Relaxed structures from a DFT study of Ce on Ti's site in BaTiO3 (P4mm)

They can include metastable forms and reference structures, such as a clean host or a free molecule. Learned potentials proposed many of the starting structures, and made any amorphous part.

A periodic cell (Ba12CeO36Ti11), relaxed in r2SCAN with forces of up to 0.13 eV/Å left:
60
Lattice="-3.972 -7.944 -4.1134 3.972 -7.944 4.1134 -7.944 3.972 4.1134" pbc="T T T"
Ti -6.038 -5.961 -2.174
O -1.982 -11.939 -1.988
O -3.965 -9.961 -2.024
O -1.979 -8.112 -1.968
O -5.984 -7.945 -2.006
O -4.143 -5.955 -1.975
O -7.977 -5.945 -2.002
Ba -7.93 -3.992 -0.061
Ba -4.017 -7.982 0.02
Ba -3.998 -3.941 0.011
O -2.013 -13.897 0.097
O -5.952 -9.921 0.074
O -1.974 -9.948 0.112
O -9.933 -5.986 0.087
O -5.981 -5.943 0.116
O -5.929 -1.987 0.093
O -1.98 -1.959 0.128
O -1.985 -5.959 0.193
Ti -9.932 -6.023 1.941
Ti -5.891 -1.98 1.945
Ti -5.975 -9.935 1.987
Ti -1.999 -9.94 1.955
Ti -5.973 -5.954 1.957
Ce -9.937 -1.986 2.04
Ti -1.972 -1.975 1.983
O -5.951 -11.931 2.068
O -2.01 -11.902 2.112
O 1.999 -11.745 2.15
O -7.957 -9.929 2.076
O -3.954 -9.921 2.068
O 0.005 -9.895 2.087
O -5.949 -7.929 2.078
O -1.99 -7.941 2.129
O 1.992 -7.912 2.124
O -7.934 -5.987 2.102
O -3.968 -5.965 2.12
Ti -1.993 -5.955 2.06
O 0.001 -5.958 2.113
O -5.928 -3.972 2.097
O -1.989 -3.975 2.123
O -7.781 -1.985 2.131
O -3.944 -1.996 2.109
O -5.928 0.011 2.09
O -5.952 -9.934 3.97
Ba -7.967 -7.926 4.053
Ba -3.965 -7.927 4.052
Ba -0.002 -7.944 4.082
Ba -7.92 -3.997 4.121
Ba -3.964 -3.954 4.087
Ba -0.019 -3.96 4.092
Ba -7.922 0.028 4.123
Ba -3.963 -0.011 4.086
O -1.989 -5.968 4.202
O -5.959 -5.925 4.208
O -5.95 -1.979 4.227
Ti -2.015 -5.963 6.075
Ti -5.974 -5.89 6.056
Ti -5.963 -1.982 6.067
O -3.96 -5.925 6.21
Ba -3.998 -3.99 8.167

A periodic cell (Ba12CeO36Ti11, charge +2), relaxed in r2SCAN with forces of up to 0.18 eV/Å left:
60
Lattice="-3.972 -7.944 -4.1134 3.972 -7.944 4.1134 -7.944 3.972 4.1134" pbc="T T T"
Ti -6.168 -5.942 -2.085
O -1.992 -11.924 -2.006
O -3.965 -9.981 -2.003
O -2.084 -8.034 -1.977
O -3.395 -7.359 -2.031
O -7.96 -5.907 -2.023
O -5.949 -7.902 -1.936
Ba -3.99 -11.881 0.004
Ba -7.933 -7.939 -0.013
Ba -0.03 -7.924 -0.008
Ba -7.94 -3.953 -0.044
Ba -0.01 -3.897 0.015
O -1.98 -9.957 0.148
O -5.95 -9.925 0.106
O -9.961 -5.984 0.071
O -5.907 -5.929 0.064
Ba -3.97 -3.855 0.093
O -5.913 -1.962 0.098
O -1.886 -13.9 0.208
O -2.031 -5.926 0.176
O -1.981 -1.917 0.168
Ba -4.028 -8.025 0.256
Ti -9.961 -6.09 1.916
Ti -5.873 -1.923 1.94
Ti -6.039 -9.937 1.995
Ti -1.995 -9.901 1.99
Ti -5.944 -5.892 1.954
Ti -1.931 -1.88 2.011
Ce -9.871 -1.793 2.03
O -3.917 -9.99 2.133
O 0.016 -9.831 2.085
O -6.006 -7.9 2.097
O -1.987 -7.948 2.134
O 1.963 -7.871 2.06
O -8.03 -5.871 2.065
O -4 -5.939 2.129
Ti -1.978 -5.881 2.067
O 0.006 -5.931 2.116
O -5.943 -3.962 2.086
O -1.982 -3.989 2.131
O -7.79 -1.992 2.101
O -3.946 -1.963 2.122
O -5.932 0.032 2.082
O -1.801 -11.995 2.162
O 1.892 -11.654 2.154
O -6.001 -9.902 4.005
Ba -7.999 -7.874 4.009
Ba -3.959 -7.9 4.02
Ba -3.972 -3.92 4.05
Ba 0.005 -7.909 4.082
O -1.989 -5.951 4.183
O -6.003 -5.893 4.157
O -5.977 -1.939 4.207
Ti -6.055 -5.822 5.984
Ti -5.994 -1.974 6.02
O -3.973 -5.958 6.133
Ti -2.098 -5.949 6.05
O -2.002 -3.985 6.185
O -3.994 -1.965 6.161
Ba -4.039 -4.018 7.993

A periodic cell (Ba26CeO78Ti25), relaxed in r2SCAN with forces of up to 0.13 eV/Å left:
130
Lattice="11.9159 3.972 0 0 11.9159 -4.1134 3.972 0 12.3402" pbc="T T T"
O 5.986 13.897 -4.022
Ti 1.984 9.849 -2.186
Ti 5.952 9.934 -2.167
Ti 9.915 9.934 -2.167
Ti 9.942 13.9 -2.171
O 1.985 7.914 -2.008
O 5.963 7.937 -2.018
O 3.986 9.899 -2.026
O 7.947 9.916 -2.016
O 11.912 9.922 -2.014
O 1.984 11.741 -1.979
O 5.987 11.899 -2.019
O 9.922 11.906 -2.015
O 7.974 13.89 -1.999
O 11.905 13.869 -2.024
O 1.981 1.983 -0.139
Ba 3.997 3.995 -0.071
Ba 7.936 3.969 -0.052
Ba 11.881 7.97 -0.069
Ba 3.98 7.952 -0.038
Ba 7.923 7.954 -0.043
Ba 4.013 11.882 0.019
Ba 7.943 11.914 -0.024
Ba 11.899 11.922 -0.036
O 1.981 5.985 0.092
O 5.954 5.961 0.1
O 9.893 5.959 0.08
O 1.985 9.912 0.125
O 5.957 9.929 0.11
O 9.921 9.931 0.102
O 9.931 13.901 0.114
Ti 6.036 1.986 1.939
Ti 1.974 6.036 1.932
Ti 5.933 5.957 1.947
Ti 9.843 5.954 1.928
Ti 9.92 9.923 1.948
Ce 1.982 1.985 2.042
Ti 1.98 9.941 1.958
Ti 5.958 9.92 1.962
Ti 9.918 13.888 1.963
O 4.143 1.982 2.139
O 5.984 3.984 2.095
O 9.898 3.96 2.09
O 1.984 4.145 2.141
O 3.979 5.99 2.095
O 7.912 5.968 2.112
O 11.736 5.961 2.135
O 1.984 7.975 2.127
O 5.961 7.951 2.101
O 9.895 7.959 2.092
O 3.974 9.935 2.107
O 7.938 9.94 2.103
O 11.899 9.962 2.093
O 5.956 11.911 2.11
O 9.919 11.92 2.105
O 11.914 13.905 2.107
Ba 11.873 3.933 4.13
Ba 4.009 4.002 4.135
Ba 7.937 3.966 4.098
Ba 3.971 7.947 4.087
Ba 7.934 7.942 4.085
Ba 11.87 7.979 4.127
Ba 3.979 11.91 4.086
Ba 7.936 11.912 4.078
Ba 11.907 11.918 4.084
O 5.952 5.958 4.228
O 9.901 5.956 4.242
O 5.958 9.912 4.214
O 9.925 9.928 4.224
O 13.897 9.949 4.24
O 9.94 13.895 4.213
O 13.901 13.901 4.227
O 1.977 1.985 4.321
O 5.98 1.983 4.254
Ti 5.958 1.979 6.104
Ti 5.957 5.961 6.077
Ti 9.917 5.95 6.076
Ti 5.95 9.923 6.061
Ti 9.922 9.927 6.069
Ti 13.896 9.93 6.07
Ti 9.922 13.897 6.057
Ti 13.888 13.894 6.064
O 3.968 1.986 6.24
O 7.952 1.986 6.23
O 5.957 3.978 6.222
O 9.926 3.971 6.223
O 13.898 3.973 6.246
O 3.97 5.957 6.219
O 7.939 5.958 6.228
O 11.908 5.958 6.238
Ti 13.895 5.958 6.177
O 5.957 7.938 6.211
O 9.926 7.946 6.221
O 13.895 7.947 6.242
O 3.972 9.926 6.214
O 7.946 9.927 6.216
O 11.911 9.929 6.217
O 5.956 11.892 6.185
O 9.929 11.912 6.218
O 13.9 11.917 6.224
O 11.921 13.898 6.208
Ba 3.978 3.974 8.197
Ba 7.937 3.964 8.192
Ba 11.901 3.963 8.2
Ba 3.958 7.926 8.183
Ba 7.949 7.931 8.184
Ba 11.903 7.949 8.2
Ba 7.968 11.889 8.158
Ba 11.924 11.907 8.185
Ba 15.856 15.859 8.156
O 5.96 1.982 8.31
O 5.955 5.968 8.322
O 9.922 5.956 8.333
O 13.883 5.958 8.323
O 5.956 9.898 8.311
O 9.93 9.929 8.327
O 13.895 9.927 8.333
O 13.9 13.899 8.326
Ti 5.951 1.977 10.204
Ti 5.954 5.94 10.166
Ti 9.926 5.964 10.173
Ti 13.892 5.958 10.184
O 3.945 1.983 10.293
O 7.965 1.981 10.297
O 5.956 3.987 10.299
O 9.929 3.969 10.327
O 13.898 3.972 10.328
O 7.944 5.953 10.326
O 11.909 5.954 10.317
O 13.897 7.939 10.328

A periodic cell (Ba12CeO36Ti11), relaxed in HSE06 with forces of up to 0.16 eV/Å left:
60
Lattice="-3.972 -7.944 -4.1134 3.972 -7.944 4.1134 -7.944 3.972 4.1134" pbc="T T T"
Ti -6.033 -5.965 -2.194
O -1.984 -11.935 -1.987
O -3.969 -9.965 -2.013
O -1.979 -8.117 -1.965
O -5.983 -7.948 -1.997
O -4.144 -5.953 -1.971
O -7.965 -5.946 -1.999
Ba -7.927 -3.996 -0.089
Ba -4.028 -7.993 0.016
Ba -4.007 -3.931 0.005
O -2.014 -13.898 0.12
O -5.952 -9.923 0.113
O -1.973 -9.947 0.141
O -9.932 -5.989 0.117
O -5.977 -5.944 0.142
O -5.923 -1.986 0.119
O -1.984 -5.956 0.196
O -1.98 -1.963 0.159
Ti -2.005 -9.942 1.936
Ti -9.938 -6.016 1.927
Ti -5.977 -5.954 1.935
Ti -5.901 -1.98 1.927
Ti -5.985 -9.938 1.98
Ti -1.997 -5.956 2.019
Ce -9.938 -1.987 2.027
Ti -1.981 -1.977 1.965
O -5.949 -11.931 2.075
O -2.008 -11.897 2.118
O -7.954 -9.929 2.085
O -3.948 -9.917 2.078
O 0.011 -9.891 2.095
O -5.946 -7.927 2.085
O -1.987 -7.937 2.128
O 1.992 -7.918 2.126
O -7.929 -5.989 2.11
O -3.961 -5.965 2.122
O 0.003 -5.958 2.115
O -5.925 -3.974 2.102
O -1.988 -3.978 2.127
O -7.776 -1.984 2.139
O -3.95 -1.996 2.119
O -5.926 0.015 2.094
O 2 -11.742 2.151
O -5.954 -9.933 3.98
Ba -7.977 -7.922 4.029
Ba -3.955 -7.919 4.025
Ba -0.004 -7.941 4.07
Ba -7.918 -4.004 4.109
Ba -3.96 -3.956 4.072
Ba -0.023 -3.96 4.083
Ba -7.919 0.04 4.111
Ba -3.961 -0.011 4.071
O -1.986 -5.966 4.216
O -5.959 -5.922 4.235
O -5.953 -1.98 4.26
Ti -2.014 -5.964 6.042
Ti -5.981 -5.9 6.039
Ti -5.97 -1.983 6.053
O -3.945 -5.924 6.213
Ba -4.005 -3.995 8.144

A periodic cell (Ba12CeO36Ti11, charge +1, net moment 1 μB), relaxed in HSE06 with forces of up to 0.12 eV/Å left:
60
Lattice="-3.972 -7.944 -4.1134 3.972 -7.944 4.1134 -7.944 3.972 4.1134" pbc="T T T"
Ti -6.038 -5.968 -2.187
O -1.954 -11.923 -1.978
O -3.962 -9.934 -2.009
O -5.992 -7.957 -2.003
O -4.128 -5.984 -1.999
O -7.969 -5.941 -1.993
Ba -7.924 -3.996 -0.105
Ba -0.037 -11.905 -0.028
Ba -4.028 -7.996 0.02
Ba -3.994 -3.923 -0.031
O -2.018 -13.895 0.124
O -5.959 -9.909 0.116
O -1.989 -9.943 0.142
O -9.961 -6.001 0.106
O -5.946 -5.925 0.116
O -5.932 -1.987 0.117
O -1.986 -5.961 0.196
O -1.985 -1.968 0.164
Ti -2.021 -9.935 1.932
Ti -10.063 -6.046 1.915
Ti -5.837 -5.922 1.916
Ti -5.917 -1.969 1.914
Ti -6.003 -9.993 1.985
Ti -1.937 -5.952 2.022
Ce -9.937 -2.013 2.023
Ti -2.038 -1.975 1.965
O -5.957 -11.907 2.072
O -2.003 -11.889 2.108
O 2 -11.756 2.134
O -7.953 -9.932 2.092
O -3.96 -9.885 2.079
O 0.017 -9.892 2.089
O -1.983 -7.922 2.13
O 1.998 -7.904 2.132
O -6.041 -7.84 2.089
O -7.921 -6.003 2.113
O -3.967 -5.957 2.112
O -0.002 -5.944 2.116
O -9.744 -4.199 2.139
O -5.965 -3.983 2.103
O -1.98 -3.977 2.129
O -7.781 -1.964 2.137
O -3.955 -2.011 2.115
O -5.926 0.007 2.082
O -5.955 -9.921 3.982
Ba -3.967 -7.923 4.028
Ba -0.006 -7.939 4.066
Ba -3.961 -3.956 4.076
Ba -0.032 -3.967 4.104
Ba -7.941 0.023 4.092
Ba -3.958 -0.007 4.059
O -1.991 -5.964 4.224
O -5.947 -5.91 4.246
Ba -7.904 -3.986 4.151
O -5.947 -1.97 4.269
Ti -2.033 -5.992 6.046
Ti -5.992 -5.907 6.038
Ti -5.946 -1.988 6.057
O -3.937 -5.928 6.217
Ba -4.028 -3.995 8.14

A periodic cell (Ba12CeO36Ti11, charge +2), relaxed in HSE06 with forces of up to 0.16 eV/Å left:
60
Lattice="-3.972 -7.944 -4.1134 3.972 -7.944 4.1134 -7.944 3.972 4.1134" pbc="T T T"
Ti -6.188 -5.936 -2.104
O -1.994 -11.925 -2.004
O -3.97 -9.986 -1.994
O -2.081 -8.035 -1.961
O -3.345 -7.358 -2.031
O -5.96 -7.905 -1.923
Ba -7.937 -3.955 -0.065
Ba -0.023 -7.933 -0.015
Ba -0.008 -3.889 0.016
O -5.95 -9.926 0.144
O -9.966 -5.993 0.101
O -5.918 -5.932 0.088
Ba -3.972 -3.844 0.091
O -5.903 -1.958 0.121
O -1.889 -13.903 0.23
O -1.977 -9.968 0.172
Ba -4.036 -8.028 0.239
O -2.021 -5.915 0.177
O -1.98 -1.908 0.203
Ti -9.957 -6.101 1.898
Ti -5.946 -5.89 1.925
Ti -5.867 -1.911 1.922
Ti -6.057 -9.94 1.991
Ti -2 -9.896 1.968
Ti -1.981 -5.866 2.024
Ti -1.932 -1.861 1.995
Ce -9.839 -1.793 2.014
O -3.987 -13.846 2.089
O -3.9 -9.987 2.139
O -7.965 -9.909 2.059
O 0.021 -9.827 2.092
O -1.992 -7.955 2.123
O -6.002 -7.899 2.097
O 1.968 -7.879 2.072
O -8.031 -5.879 2.07
O -3.998 -5.946 2.119
O 0.004 -5.933 2.117
O -5.937 -3.971 2.078
O -1.989 -4.001 2.133
O -7.776 -1.997 2.116
O -3.951 -1.968 2.133
O -5.927 0.035 2.082
O -1.806 -12.008 2.176
O 1.892 -11.66 2.17
O -5.99 -9.889 4.018
Ba -8.005 -7.87 3.988
Ba -3.954 -7.887 3.98
Ba -3.976 -3.922 4.032
Ba -0.005 -7.9 4.061
Ba -0.034 -3.93 4.105
Ba -3.96 0.001 4.092
O -1.996 -5.951 4.196
O -6.007 -5.893 4.184
O -5.976 -1.943 4.238
Ti -2.115 -5.95 6.013
Ti -6.067 -5.832 5.97
Ti -6.004 -1.986 6.007
O -3.966 -5.952 6.144
O -2.005 -3.987 6.196
Ba -4.037 -4.008 7.993

A periodic cell (Ba12CeO36Ti11, charge +2), relaxed in DD-RSH-CAM with forces of up to 0.10 eV/Å left:
60
Lattice="-3.972 -7.944 -4.1134 3.972 -7.944 4.1134 -7.944 3.972 4.1134" pbc="T T T"
Ti -6.21 -5.935 -2.096
O -2 -11.926 -2.009
O -3.972 -9.985 -1.991
O -2.055 -8.045 -1.958
O -3.301 -7.364 -2.033
O -5.967 -7.903 -1.917
Ba -7.937 -3.957 -0.071
Ba -0.016 -7.942 -0.013
Ba -0.004 -3.876 0.02
O -9.972 -5.999 0.118
O -5.931 -5.936 0.091
Ba -3.973 -3.836 0.093
O -5.893 -1.956 0.127
O -1.975 -9.971 0.185
O -5.956 -9.923 0.154
Ba -4.037 -8.032 0.231
O -2.008 -5.907 0.178
O -1.98 -1.909 0.224
O -1.906 -13.908 0.251
Ti -9.957 -6.101 1.904
Ti -5.946 -5.891 1.919
Ti -5.861 -1.904 1.919
Ti -6.069 -9.941 1.998
Ti -1.999 -9.888 1.971
Ti -1.982 -5.861 2.014
Ti -1.932 -1.853 2.005
Ce -9.807 -1.792 2.007
O -4.002 -13.85 2.091
O -3.891 -9.981 2.133
O 0.026 -9.827 2.089
O -1.991 -7.957 2.118
O -5.999 -7.898 2.089
O 1.964 -7.878 2.067
O -8.032 -5.893 2.072
O -3.999 -5.947 2.11
O 0.003 -5.935 2.11
O -5.932 -3.979 2.072
O -1.991 -4.004 2.134
O -7.76 -1.996 2.115
O -3.954 -1.966 2.134
O -5.932 0.036 2.075
O -1.828 -12.019 2.184
O 1.9 -11.659 2.159
O -5.984 -9.887 4.006
Ba -8.014 -7.871 3.987
Ba -3.951 -7.88 3.96
Ba -3.978 -3.924 4.03
Ba -0.007 -7.9 4.053
Ba -0.042 -3.926 4.102
Ba -3.969 -0.003 4.096
O -2.003 -5.95 4.2
O -6.008 -5.888 4.186
O -5.978 -1.946 4.241
Ti -2.114 -5.946 6.008
Ti -6.062 -5.834 5.964
Ti -6.009 -1.985 6.001
O -3.962 -5.947 6.143
O -2.013 -3.984 6.192
O -3.997 -1.967 6.174
Ba -4.045 -4.009 8.005

A periodic cell (Ba12CeO36Ti11), relaxed in DD-RSH-CAM with forces of up to 0.14 eV/Å left:
60
Lattice="-3.972 -7.944 -4.1134 3.972 -7.944 4.1134 -7.944 3.972 4.1134" pbc="T T T"
Ti -6.03 -5.968 -2.198
O -1.983 -11.935 -1.988
O -3.967 -9.963 -2.014
O -1.979 -8.116 -1.969
O -5.981 -7.95 -2.002
O -4.146 -5.954 -1.979
O -7.966 -5.946 -2.002
Ba -7.924 -3.999 -0.098
Ba -4.033 -7.993 0.018
Ba -4.007 -3.935 0.005
O -2.014 -13.901 0.124
O -5.951 -9.923 0.125
O -1.972 -9.946 0.149
O -9.933 -5.989 0.132
O -5.979 -5.944 0.149
O -5.921 -1.986 0.124
O -1.984 -5.953 0.204
O -1.978 -1.965 0.167
Ti -2.009 -9.943 1.933
Ti -9.938 -6.011 1.93
Ti -5.978 -5.953 1.933
Ti -5.901 -1.98 1.923
Ti -5.989 -9.938 1.988
Ti -1.998 -5.953 2.021
Ce -9.938 -1.986 2.029
Ti -1.981 -1.977 1.962
O -5.949 -11.933 2.078
O -2.006 -11.896 2.113
O 1.999 -11.739 2.143
O -7.954 -9.93 2.09
O -3.942 -9.917 2.082
O 0.012 -9.894 2.09
O -5.947 -7.923 2.088
O -1.986 -7.933 2.125
O 1.993 -7.917 2.123
O -7.925 -5.986 2.112
O -3.956 -5.965 2.122
O 0.003 -5.957 2.114
O -5.926 -3.975 2.099
O -1.988 -3.978 2.125
O -7.772 -1.983 2.134
O -3.946 -1.996 2.115
O -5.927 0.017 2.091
O -5.956 -9.937 3.989
Ba -7.98 -7.923 4.022
Ba -3.955 -7.921 4.014
Ba -0.003 -7.944 4.065
Ba -7.918 -3.999 4.111
Ba -0.026 -3.956 4.08
Ba -3.96 -3.95 4.068
Ba -7.92 0.036 4.112
Ba -3.959 -0.014 4.07
O -1.986 -5.967 4.23
O -5.96 -5.922 4.239
O -5.951 -1.978 4.268
Ti -2.016 -5.965 6.043
Ti -5.987 -5.902 6.033
Ti -5.973 -1.983 6.051
O -3.944 -5.927 6.21
Ba -4.009 -4 8.136

A periodic cell (Ba12CeO36Ti11, charge +1, net moment 1 μB), relaxed in DD-RSH-CAM with forces of up to 0.16 eV/Å left:
60
Lattice="-3.972 -7.944 -4.1134 3.972 -7.944 4.1134 -7.944 3.972 4.1134" pbc="T T T"
Ti -2.142 -10.008 -2.199
Ti -6.036 -5.972 -2.184
O -1.956 -11.912 -1.98
O -3.976 -9.948 -2.014
O -4.135 -5.979 -2.002
O -7.967 -5.943 -1.995
Ba -7.923 -4.007 -0.114
Ba -0.042 -11.903 -0.027
Ba -4.032 -8.004 0.014
Ba -3.993 -3.917 -0.035
O -2.025 -13.894 0.134
O -5.962 -9.909 0.13
O -1.991 -9.942 0.149
O -9.975 -6.004 0.116
O -5.939 -5.928 0.132
O -5.927 -1.989 0.126
O -1.977 -5.96 0.196
O -1.988 -1.97 0.172
Ti -2.02 -9.936 1.929
Ti -5.81 -5.935 1.92
Ti -5.925 -1.976 1.916
Ti -6.006 -9.984 1.99
Ti -1.929 -5.947 2.012
Ce -9.931 -2.017 2.019
Ti -2.046 -1.977 1.962
O -5.957 -11.902 2.069
O -2.005 -11.89 2.107
O 2.001 -11.753 2.128
O -7.952 -9.928 2.098
O -3.952 -9.896 2.08
O 0.022 -9.886 2.089
O -1.979 -7.919 2.125
O 1.995 -7.902 2.127
O -6.023 -7.837 2.091
O -7.928 -5.993 2.115
O -3.956 -5.952 2.11
O 0.001 -5.944 2.11
O -9.775 -4.199 2.139
O -5.959 -3.992 2.1
O -1.982 -3.978 2.128
O -7.775 -1.973 2.135
O -3.958 -2.006 2.117
O -5.925 0.008 2.077
O -2.028 -0.015 2.11
O -5.952 -9.924 3.98
Ba -3.962 -7.924 4.024
Ba -0.005 -7.937 4.064
Ba -0.033 -3.969 4.103
Ba -3.961 -3.95 4.081
Ba -7.939 0.022 4.08
Ba -3.962 -0.004 4.061
O -1.99 -5.962 4.227
O -5.945 -5.907 4.245
Ba -7.898 -3.991 4.157
O -5.947 -1.969 4.284
Ti -2.026 -5.99 6.043
Ti -5.991 -5.909 6.028
Ti -5.94 -1.981 6.063
O -3.932 -5.927 6.209
Ba -4.033 -3.994 8.133
